Simulation summary

Calculations on CrB-type tungsten monoboride ([001] axis strained uniaxially by +1.5%) with PBE yield a volume per atom of 10.6 Å3/atom. In experiments on unstrained WB (I41/amd), the volume is 10.27 Å³/atom (diffraction).

With MACE-MPA-0 (machine-learned potential), we obtain for lanthanum lutetium aluminum oxide (LaLuAl2O6) in Imm2 a formation enthalpy of -3.45 eV/atom.

Calculations on a two-dimensional structure of MoSeTe (-1.2% in-plane biaxial strain) with PBEsol yield an elastic strain energy of 4.094 meV per atom and a mean in-plane 2D stress (positive = tensile) of -1.603 N/m.

With PBEsol, we obtain for barium tantalum oxide (BaTaO3) in Pm-3m (under biaxial strain of +2% in the (111) plane, other dimensions fixed) a mean density of states in a window of roughly ±0.2 eV centred on E_F of 0.242 states/eV per atom, an elastic strain energy of 13.40 meV per atom and an average in-plane stress (tensile positive) of 8.088 GPa.

Calculations on FeB-type titanium monosilicide ([010] axis strained uniaxially by +0.8%) with PET-OMat-S (machine-learned potential) yield an elastic strain energy of 0.545 meV per atom and a uniaxial stress (+ tensile, − compressive) of 1.525 GPa.

With PBE+D3(BJ), we obtain for Na2La2SbCl5 in I4/mmm (at 2 GPa) a volume per atom of 30.5 Å3/atom.

Calculations on ordered Ga0.75Al0.25As in Cm with HSE06@PBE yield a calculated direct band gap of 1.539 eV. In the lab, Ga0.75Al0.25As (alloy, F-43m) shows a band gap of 1.81 eV (film, 300 K, direct, reflectivity).

Calculations on ordered W0.5Mo0.5S2 in P-6m2 (+1% equibiaxial strain in (0001)) with PBE+D3(BJ) yield an elastic strain energy of 2.902 meV per atom and an average in-plane stress (tensile positive) of 2.830 GPa.

With BLYP, we obtain for PbHfSi2O8 in Imm2 a CBM effective mass of 0.29 m0.

Calculations on ruthenium germanide (RuGe) in Pm-3m with PET-OMat-S (machine-learned potential) yield a Voigt–Reuss–Hill shear modulus of 66.77 GPa, a VRH Young's modulus of 180.3 GPa, a single-crystal elastic constant C11 of 374.0 GPa, a single-crystal elastic constant C12 of 113.3 GPa, a single-crystal elastic constant C44 of 41.18 GPa and a Poisson's ratio (Hill) of 0.350.

Calculations on rhombohedral tungsten disulfide with MS2 yield a calculated band gap of 1.02 eV. In experiments on WS2 (R3m), the optical gap is 2.07 eV (3R).

Calculations on ruthenium palladium nickel silicide (RuPdNi2Si4) in Pm with PBEsol yield a volume per atom of 12.9 Å3/atom.